Simulation summary

* CuO (#131): DFT-PBEsol (remark: without LO-TO splitting) maximum zone-center phonon frequency (no LO-TO splitting) 536 cm-1 [lab value: CuO (monoclinic tenorite, C2/c): highest zone-centre phonon 633.5 cm⁻¹ (powder, in situ Raman)]
* cubic double perovskite BiCl6Cs2In: evGW0@r2SCAN calculated minimum direct band gap 2.786 eV
* BiCuK3MgO6 (#5): DFT-r2SCAN net spin moment 0.1 μB per atom
* HgMg2Se5Zn2 (#160): DFT-PBEsol elastic constant C13 36.69 GPa, elastic constant C33 95.03 GPa, elastic constant C44 14.52 GPa, νH 0.349, longitudinal sound velocity vl (polycrystalline) 3.892 km s⁻¹, S-wave velocity of the polycrystalline material 1.874 km s⁻¹
* InLiTe2 (#164), uniaxially strained by +0.75% along [11-20]: MS1 strain energy per atom 0.161 meV/atom, longitudinal stress in uniaxial tension (+) or compression (−) 0.349 GPa
* AgAlNi (#63): DFT-PBEsol density ρ 7.777 g/cc, mean nearest-neighbour distance 2.509 angstrom, lattice constant a 2.826 angstrom, b 14.15 angstrom, cell length c 4.133 angstrom, mean distance between the silver site and the 14 closest atoms 2.960 angstrom
* PbCdSn2Se4 (Pmmm): AM05 mean atomic volume 26 Å³ per atom
* AsCaCdSbSr (#36): MACE-MPA-0 (machine-learned potential) lowest q = 0 optical phonon frequency ν_opt (minus sign if imaginary) 43.80 cm-1
* Cd2MgTe6Zn3 (#156): PET-OMat-S (machine-learned potential) formation energy -0.5 eV/atom
* AgMgRbTe2 (#119), uniaxial [001] strain of +1%, laterally clamped: mBEEF calculated minimum direct band gap 2.115 eV
* BeCdSSe (#31): DFT-r2SCAN static dielectric constant κ 9
* As2KTa (#122): DFT-PBEsol calculated VBM–CBM gap 0.6 eV
* CsKNa2Te2 (#99): mBEEF formation energy -1.2 eV/atom
* Ba2MnZn2As2O2 (I4/mmm), -0.5% biaxial strain in the (001) plane: DFT-HSE06 net spin moment 0.6 μB per atom
* Si7Sn (#156), uniaxially strained by -2.4% along [1-100]: CHGNet 0.3.0 (machine-learned potential) mean atomic volume 22 Å³ per atom
* AlCu2Ta (#123): DFT-HSE06 Hill shear modulus 76.14 GPa, Hill-averaged Young's modulus 196.1 GPa, elastic constant C11 248.4 GPa, elastic constant C12 104.8 GPa, elastic constant C13 127.5 GPa, elastic constant C33 180.4 GPa
* Bi2O6PbSn (#148): GW (G₀W₀@PBEsol) calculated minimum direct band gap 2.604 eV
* HfO6Zr2 (#8): DFT (LDA) (remark: doubtful) hole eff. mass (directional harmonic avg.) 1.899 mₑ
* PdSnZr (#186): PBEsol+DMFT calculated VBM–CBM gap 0.0 eV
* CsKCd2SPo2 (Cm): DFT-PBEsol longitudinal sound velocity vl (polycrystalline) 2.169 km s⁻¹, S-wave velocity of the polycrystalline material 1.153 km s⁻¹, Debye temperature derived from elastic moduli 116.3 K
* α-Ti (#194): DFT-PBEsol intrinsic resistivity at 300 K 51 μΩ-cm [lab value: resistivity 43.1 μΩ cm (hcp)]
* HfRuZr4 (#123): DFT-HSE06 (remark: without LO-TO splitting) maximum zone-center phonon frequency (no LO-TO splitting) 231 cm-1
* Co2PdSn4 (R-3m), +2.25% biaxial strain in the (0001) plane, other dimensions held: MACE-MPA-0 (machine-learned potential) strain energy per atom 12.33 meV/atom, mean in-plane stress (negative in compression) 4.259 GPa
* Ga3InSb2 (#164): SevenNet-l3i5 (machine-learned potential) formation energy 0.0 eV/atom
* Y3InN (Pm-3m), +0.75% biaxial strain in the (001) plane: DFT-PBEsol lowest q = 0 optical phonon frequency ν_opt (minus sign if imaginary) 110.8 cm-1, ab-plane electron-phonon resistivity at 300 K 23.34 μΩ-cm, ρc (phonon-limited, 300 K) 23.49 μΩ-cm, electron-phonon mass enhancement parameter λ 0.199, electron mean free path λ (300 K) 10.46 nm
* N4Zr3 (#166): DFT-PBEsol (remark: doubtful) relative permittivity εr (electronic contribution, averaged over directions) 11.22, mean long-wavelength refractive index 3.350 [lab value: N4Zr3 (phase not stated): refractive index 3.2]
* CN2Ti4 (#119): DFT-HSE06 calculated VBM–CBM gap 0.0 eV
* TaPd2 (Immm), +2.4% biaxial strain in the (001) plane: optPBE-vdW (remark: without LO-TO splitting) maximum zone-center phonon frequency (no LO-TO splitting) 198 cm-1
* Ni3Zn (Pm-3m), on the lattice of Ni3Al: DFT-HSE06 (remark: without LO-TO splitting) maximum zone-center phonon frequency (no LO-TO splitting) 286 cm-1
* MgFeO2 (P4/mmm): BLYP mean atomic volume 10 Å³ per atom
* Cu2S (#224): DFT (LDA) lowest q = 0 optical phonon frequency ν_opt (minus sign if imaginary) -52.91 cm-1
* RbAgCdTe2 (I-4m2): mBEEF (remark: doubtful) hole eff. mass (directional harmonic avg.) 0.972 mₑ